Calculated properties

The (100) facet of orthorhombic ordered Sn0.25Si0.75 in Pmn2_1 (4.0-Å-thick slab passivated with hydrogen) was studied in GGA-PBEsol, where its calculated smallest direct gap equals 1.926 eV.
Within GGA-PBE, the (110) surface of zinc-blende SiGe in F-43m (6.0 Å film, hydrogen-capped) is found to have a calculated smallest direct gap of 1.548 eV.
Within HSE06@PBE, the (010) facet of monoclinic ordered Sn0.5Ge0.5S in Cm (thickness t = 7.7 Å) is found to have a calculated smallest direct gap of 1.283 eV.
When ZrSe2 (P-3m1) is measured, the smallest direct gap is 1.61 eV. monoclinic ZrSe2 in P2_1/c was studied in r²SCAN, where its calculated smallest direct gap equals 0.858 eV.
Within HSE06@PBE, the (100) facet of CdSb-type ZnSb (thickness t = 9.4 Å) is found to have a calculated smallest direct gap of 1.415 eV.
Within HSE, a thin (11-20)-oriented layer of Sr2NF (~8 Å slab cut parallel to {110} of the cubic parent structure, with Br occupying the outermost F sites) is found to have a calculated smallest direct gap of 1.562 eV.
The (100) facet of tetragonal Sr2HfSnO6 in I4/m (thickness t = 11.3 Å) was studied in HSE, where its calculated smallest direct gap equals 4.452 eV.
Within HSE06@PBE, a nanosheet of monoclinic AlSe in C2/m (thickness of 5 layers) is found to have a calculated smallest direct gap of 2.869 eV.
In the lab, bulk GeO2 (rutile, P42/mnm) shows an optical gap of 5.35 eV (direct-allowed transition). Within HSE, the (100) facet of rutile GeO2 (thickness t = 4.4 Å) is found to have a calculated smallest direct gap of 4.452 eV.
Experiment gives LiF (Fm-3m) a band gap of 13.6 eV (NaCl structure). Within HSE06@PBE, rock salt LiF is found to have a calculated smallest direct gap of 11.54 eV.
Within LDA, the (11-20) facet of rhombohedral NaBiF4 in R-3m (thickness t = 4.0 Å) is found to have a calculated smallest direct gap of 4.501 eV.
Within GGA-PBEsol, the (110) surface of tetragonal SiS2 in I-42d (9.5 Å film) is found to have a calculated smallest direct gap of 2.320 eV.
The (110) facet of thortveitite-type Cd2As2O7 in C2/m (thickness t = 11.1 Å) was studied in PBE+D3, where its calculated smallest direct gap equals 2.023 eV.
Within HSE06@PBE, the (10-10) facet of rhombohedral AgLiCl2 in R-3m (thickness t = 5.4 Å) is found to have a calculated smallest direct gap of 3.986 eV.
AlNbO4 in Cmmm was studied in HSE06@PBE, where its calculated smallest direct gap equals 3.445 eV.
Measurements on BN (hexagonal (h-BN), P63/mmc) find a smallest direct gap of 6.4 eV (film, 300 K, photocurrent spectroscopy). Within PBE0@PBE, a nanosheet of hexagonal BN in P-6m2 (1-layer-thick film) is found to have a calculated smallest direct gap of 6.830 eV.
Experiment gives bulk TiO2 (anatase, I41/amd) a smallest direct gap of 3.5 eV. The (010) surface of TiO2-II in Pbcn (11.0 Å film) was studied in GGA-PBEsol, where its calculated smallest direct gap equals 2.640 eV.
In the lab, ZrO2 (monoclinic, P21/c) shows a smallest direct gap of 5.3 eV (electron energy loss spectroscopy). Within HSE06@PBE, orthorhombic ZrO2 in Pca2_1 is found to have a calculated smallest direct gap of 6.051 eV.
Within GGA-PBE, the (11-20) facet of trigonal LiAlS2 in P3m1 (thickness t = 11.3 Å) is found to have a calculated smallest direct gap of 2.448 eV.
As measured, Ga0.75Al0.25As (alloy, F-43m) has a band gap of 1.81 eV (film, 300 K, direct, reflectivity). The (010) facet of monoclinic ordered Ga0.75Al0.25As in Cm (thickness t = 8.2 Å) was studied in HSE06@PBE, where its calculated smallest direct gap equals 1.876 eV.
Within r²SCAN, the (10-10) surface of ZrHfC2 in R-3m (3.8 Å film) is found to have a calculated smallest direct gap of 0.643 eV.
The (11-20) facet of rhombohedral PbSnSSe in R3m (thickness t = 6.3 Å) was studied in HSE, where its calculated smallest direct gap equals 1.020 eV.
The (100) surface of HfZrO4 in P21 (15.1 Å film) was studied in HSE06@PBE, where its calculated smallest direct gap equals 5.326 eV.
The (100) surface of HPbOBr in Pnma (10.9 Å film) was studied in GGA-PBEsol, where its calculated smallest direct gap equals 2.916 eV.